First-principles data

[GW (G0W0 from HSE06)] InSbSe3 (#36), uniaxially strained by +3% along [100], zero transverse strain: calculated direct band gap = 1.446 eV [observed: unstrained InSbSe3 (Pnma): band gap = 0.92 eV (optical measurement)]
[HSE06] BaMgBiBr (R-3m): calculated direct band gap = 1.687 eV, orientationally averaged effective hole mass (harmonic average) = 0.359 m0
[HSE06] In2YRbF6 (#146), under 1.5 GPa pressure: calculated direct band gap = 4.257 eV
[evGW@r2SCAN] NbSc2LiO6 (#146): calculated direct band gap = 6.582 eV